Computed values

HSEsol predicts that ordered Si₀.₂₅Ge₀.₇₅ (P3m1) has a calculated energy gap of 0.73 eV.
PET-OMat-S (machine-learned potential) gives Y₄InTe₂S (I4/mmm) a modulus of rigidity (Hill average) of 29.87 GPa, a Hill Young's modulus EH of 77.38 GPa, a second-order elastic constant C11 of 145.6 GPa, a second-order elastic constant C12 of 21.41 GPa, a second-order elastic constant C13 of 18.09 GPa and a second-order elastic constant C33 of 161.0 GPa.
HSE predicts that Sr₂AsBr (R3̄m) (constrained to the Sr₂AsCl lattice) has a calculated lowest direct band-gap energy E_dir of 2.204 eV, a hole effective mass mh* harmonically averaged over directions of 0.625 mₑ, a modulus of rigidity (Hill average) of 21.42 GPa, a Hill Young's modulus EH of 53.76 GPa, a second-order elastic constant C11 of 72.17 GPa and a second-order elastic constant C12 of 22.51 GPa.
GGA-PBEsol predicts that Hf₃TaTi₄ (P4/mmm) has a density ρ of 10.15 g/cm³, a mean nearest-neighbour (NN) spacing of 2.826 Å, a unit-cell parameter a of 3.461 Å, a c-axis lattice parameter of 12.40 Å and an average distance from the Ti site to the atoms in its nearest-neighbour shell of 3.010 Å.
HSE gives Mg₃Zn₄Te₇ (Cm) a density ρ of 4.696 g/cm³, a mean nearest-neighbour (NN) spacing of 2.691 Å, a unit-cell parameter a of 14.73 Å, a lattice constant b of 4.430 Å, a c-axis lattice parameter of 13.38 Å and a β (conventional cell) of 95.88 deg.
GGA-PBEsol predicts that Mg₂CrTaN₄ (P2/m) has a highest spin moment of any atom of 2.409 μB.
PET-OMat-S+D3(BJ) (machine-learned potential) predicts that CClN (Pmmn) (external pressure of 1.5 GPa) has a cell volume per atom of 17.7 Å3/atom. Measurements on CClN (Pmmn) at ambient pressure find a volume of 21.63 Å³/atom (diffraction).
PBEsol+SOC predicts that PrPd₂In (Fm3̄m) (constrained to the PrAg₂In lattice) has a magnetic moment of 0.52 Bohr magnetons per atom.
GGA-PBEsol predicts that Ag₂B₂S₃Se (P1) (P1 site ordering, fraction of unlike pairs = 42%) has a cell volume per atom of 16.3 Å3/atom.
r²SCAN gives In₂SnBr₂I₄ (C2/m) a hole effective mass mh* harmonically averaged over directions of 1.120 mₑ.
WC predicts that MoCo (Pm3̄m) (remark: not the ground state) has a magnetic moment of 1.00 Bohr magnetons per atom.
M08-SO gives Ba₂HfZrF₁₂ (C222) (biaxial ε∥ = +0.5%, (100) plane) a calculated energy gap of 12.32 eV.